First-principles data

| Formula | Symmetry | System | observed | Functional | Remark | Result |
|---|---|---|---|---|---|---|
| Mo$_{3}$Rh$_{2}$Cu$_{3}$ | Amm2 | - | - | r²SCAN | doubtful: it includes the strain energy of another functional's geometry | ΔH$_{f}$ 0.19 eV atom⁻¹ |
| K$_{3}$Cl$_{2}$Br | P$\bar{3}$m1 | - | - | HSE06 | - | theoretical band gap E$_{g}$ 5.74 eV |
| ordered GaAs$_{0.6}$Sb$_{0.4}$ | Imm2 | - | - | WC | - | atomic volume 25.4 Å3/atom |
| MgYPdCu | F$\bar{4}$3m | - | - | SG4 | - | ΔH$_{f}$ -0.44 eV atom⁻¹ |
| WCuAl$_{2}$ | I4/mmm | - | - | r²SCAN | - | electronic DOS in a window of about ±0.2 eV centered on the Fermi energy 0.969 states/eV per atom; Fermi velocity averaged over the Fermi surface 2.291 10⁵ m/s |
| Ni$_{5}$Ag | P4/mmm | cell parameters taken from Pd$_{5}$Ag | - | LDA (VWN) | - | theoretical band gap E$_{g}$ 0.00 eV |
| gallium(II) sulfide | R$\bar{3}$m | uniaxial strain ε = -1% along [0001] | unstrained GaS (P63/mmc): thermal conductivity 10 W/(m K) (single crystal, in the basal plane, 295 K, steady-state heat flow) | r²SCAN+D3(BJ) | - | softest optical mode frequency at q = 0 (negative if unstable) 82.32 cm-1; κ$_{l}$,avg (300 K) 23.06 W/m-K; basal-plane (⊥ c) lattice thermal conductivity at T = 300 K 32.97 W/m-K; κ$_{L}$,c(300 K) 3.240 W/m-K; average κ$_{L}$ at 300 K (isotopically pure) 24.31 W/m-K |
| In$_{4}$Te$_{3}$N | Pm$\bar{3}$m | - | - | WC | - | electronic DOS in a window of about ±0.4 eV centered on the Fermi energy 0.422 states/eV per atom |